C26H16O2 (P21/c): theory against experiment

Volume: calculated: PET-OMat-S+D3(BJ) (machine-learned potential) 9.774 Å³/atom; r²SCAN+D4 9.661 Å³/atom; HSE06+D3 9.886 Å³/atom; r²SCAN+D3(BJ)-ATM 9.713 Å³/atom; r²SCAN+D3(BJ) 9.58 Å³/atom | measured: 10.26 Å³/atom (296 K, diffraction)